Simulation summary

Calculations on the point defect Ti(Fe)^{×} (site 2 of 4) in Ti3Fe8Pt intermetallic [P3m1] (simulation box of 36 atoms) with DFT (PBEsol) yield a D(E) averaged from about 0.4 eV below to about 0.4 eV above EF of 1.173 states/eV per atom, a spin polarisation near the Fermi level of -11.31 %, a net spin magnetic moment per cell of 21.85 Bohr magnetons and a largest atomic spin magnetic moment of 1.351 Bohr magnetons.
Calculations on ScTiGe4 [Amm2] with DFT (PBEsol) yield an incompressibility of 103 GPa.
With DFT (PBEsol), we obtain for La2Rh2Zn intermetallic [C2/c] a D(E) averaged from about 0.2 eV below to about 0.2 eV above EF of 0.578 states/eV per atom, a Hill shear modulus of 26.42 GPa, a modulus of elasticity (Hill average) of 72.33 GPa, a polycrystalline Poisson's ratio ν (Hill average) of 0.369, a longitudinal wave speed cL in a polycrystal of 3.843 km s⁻¹ and a speed of sound (shear waves, polycrystal) of 1.753 km s⁻¹.
Calculations on the point defect Bi(Se) (site 2 of 3) in Cd3SSe3Zn [P3m1] (substituted fraction x = 1/12) with DFT (r2SCAN) (remark: doubtful: the moment doesn't fit the electron count, so bands are partly filled on this k-mesh) yield a calculated energy separation between the highest filled and lowest empty states of 0.000 eV.
Calculations on the point defect Pd(Pt)^{×} (site 1 of 2) in Ba6Pt2PdAu intermetallic [R3] (simulation box of 30 atoms) with DFT (r2SCAN) yield an avg. 1NN radial relaxation around the defect (+ outward, − inward) of 0.044 Å and a maximum host-atom displacement of 0.051 Å.
With DFT (LDA), we obtain for a neutral Sn vacancy (next to 4 S and 2 Se) in a sheet of SnSSe (24-atom cell) an electron affinity χ of 5.5 eV.
With rMS-RPBEl, we obtain for the point defect Hf(Ca) (3-fold site) in Ca5Au2 intermetallic [P-1] (substituted fraction x = 1/20) a D(E) averaged from about 0.4 eV below to about 0.4 eV above EF of 0.834 states/eV per atom.
Calculations on the point defect V(La)^{×} in MgLa2Sn9 intermetallic [P4/mmm] (24 atoms per supercell, pure elements as reference) with MS-PBEl (remark: doubtful: it includes the strain energy of another functional's geometry) yield an E_form of 3.0 eV.
Calculations on Ba2Pt3Cu intermetallic [R-3m] with SevenNet-0 (machine-learned potential) yield a Hill shear modulus of 27.03 GPa, a modulus of elasticity (Hill average) of 73.80 GPa, a second-order elastic constant C11 of 145.0 GPa, a second-order elastic constant C12 of 85.96 GPa, a second-order elastic constant C13 of 65.03 GPa and a second-order elastic constant C33 of 113.7 GPa.
Calculations on the point defect Fe(Ag)^{×} in iron silver copper oxide FeAgCuO4 [Imma] (simulation box of 28 atoms) with DFT (r2SCAN) (remark: doubtful) yield a D(E) averaged from about 0.4 eV below to about 0.4 eV above EF of 0.259 states/eV per atom, a spin polarisation near the Fermi level of -72.62 %, a net spin magnetic moment per cell of 11 Bohr magnetons and a largest atomic spin magnetic moment of 3.758 Bohr magnetons.
Calculations on the (110) facet of Ba4PtAg2 intermetallic [C2/m] (9.0 Å slab) with hybrid DFT (HSE06) yield a D(E) averaged from about 0.2 eV below to about 0.2 eV above EF of 0.593 states/eV per atom.
With DFT (r2SCAN), we obtain for Ca3NiCu intermetallic [P2_1/m] a density of 3.179 g/cc, an average nearest-neighbour interatomic distance of 2.854 Å, a unit-cell edge length a of 7.821 Å, a cell length b of 4.132 Å, a c lattice constant of 8.357 Å and a lattice parameter β (conventional cell) of 110.3 deg.
Calculations on the (11-20) surface of FePd3 [R-3m] (8.2 Å film) with DFT (LDA) yield a WF of 4.8 eV.
With DFT (r2SCAN), we obtain for the gold silver sulfide AuAg2S2 [I4/mmm] a cell volume per atom of 21 Å³/atom.
Calculations on the barium titanium oxide Ba2Ti6O13 [C2/m] with DFT (PBEsol) yield a D(E) averaged from about 0.4 eV below to about 0.4 eV above EF of 0.304 states/eV per atom.
Calculations on the point defect Au(Si) in niobium silicide Nb3Si2 [P4/mbm] (substituted fraction x = 1/12) with DFT (PBEsol) yield a ΔE_sub of 1.3 eV.
With rMS-RPBEl, we obtain for the point defect Si(As) in AsCNbTa [P-3m1] (substituted fraction x = 1/8) (remark: doubtful: it includes the strain energy of another functional's geometry) a ΔE_sub of 0.5 eV.
Calculations on the (010) surface of HfIrAl2 [Cmcm] (9.6 Å film) with DFT (PBEsol) yield a D(E) averaged from about 0.2 eV below to about 0.2 eV above EF of 0.477 states/eV per atom.
As measured, Ga2O3 (C2/m) has an electron affinity of 4 eV (single crystal, (100) face, photoemission spectroscopy). Calculations on the (100) surface of Ga2O3 [Pbcn] (14.7 Å film) with r²SCAN+D3(BJ) (remark: doubtful: the cell isn't fully relaxed) yield an electron affinity χ of 3.8 eV.
With SevenNet-l3i5+D3(BJ) (machine-learned potential), we obtain for Ba substituting for Sr in Sr2ScBiO6 [P21/c] (1 in 8) a ΔE_sub of 0.3 eV.
With DFT (PBEsol), we obtain for the point defect Nb(Ta) in CHf2N3Ta2 [P-3m1] (substituted fraction x = 1/8) a ΔE_sub of 0.0 eV.
Calculations on the point defect Cu(Mg) in Mg2AuAg intermetallic [P4/mmm] (substituted fraction x = 1/16) with DFT (r2SCAN) yield a D(E) averaged from about 0.4 eV below to about 0.4 eV above EF of 0.265 states/eV per atom.
Calculations on the point defect C(P) (site 2 of 3) in AsIn6P5 [P-4m2] (substituted fraction x = 1/10) with DFT (r2SCAN) yield a unit-cell edge length a of 4.149 Å, a c lattice constant of 17.62 Å, a mean dopant-site bond length (CN = 4) of 2.227 Å and a change in cell volume per atom of -3.533 %.
Calculations on the point defect Ta(Yb) in YbRhIn5 intermetallic [P4/mmm] (substituted fraction x = 1/4) with HSE12s (remark: doubtful) yield a D(E) averaged from about 0.4 eV below to about 0.4 eV above EF of 0.256 states/eV per atom.
With DFT (LDA), we obtain for a neutral Sr vacancy (3-fold site) in Sr4N2HBr [R-3m] (32-atom cell) a net spin magnetic moment per cell of 1.996 Bohr magnetons and a largest atomic spin magnetic moment of 0.375 Bohr magnetons.
With DFT (r2SCAN), we obtain for TaIrZn2 intermetallic [F-43m] a calculated largest gap near EF of 0.215 eV and a calculated energy separation between the highest filled and lowest empty states of 0.215 eV.
Calculations on the (100) surface of LaRuGe [P4/nmm] (17.2 Å film) with HISS (remark: doubtful: it includes the strain energy of another functional's geometry) yield a surface energy γ of 1.3 J m⁻².
With r²SCAN+D3(BJ), we obtain for BrCl2CsPb (101) [P4/mbm] (9.4 Å slab) an electron affinity χ of 2.5 eV.
With SG4, we obtain for the point defect V(Ca)^{×} in calcium gallium antimonide Ca4GaSb [P4/mmm] (24 atoms per supercell, pure elements as reference) (remark: doubtful: it includes the strain energy of another functional's geometry) an E_form of 1.8 eV.
Calculations on the (001) facet of CdSe (cadmium selenide) [P4_2/mnm] (4.3 Å slab) with hybrid DFT (HSE06) yield an average nearest-neighbour interatomic distance of 2.518 Å, a height difference between the highest and lowest nuclei in the film of 2.646 Å and a shortest interatomic contact of 2.518 Å.
Calculations on the (001) surface of La9Ga4 [I4/m] (7.6 Å film) with DFT (r2SCAN) yield a D(E) averaged from about 0.2 eV below to about 0.2 eV above EF of 1.170 states/eV per atom.
Calculations on Ga2SSb2SeTe4 [Cm] with r²SCAN+D3(BJ) yield a density of 5.967 g/cc, an average nearest-neighbour interatomic distance of 2.726 Å, a unit-cell edge length a of 20.91 Å, a cell length b of 3.913 Å, a c lattice constant of 7.125 Å and a lattice parameter β (conventional cell) of 106.5 deg.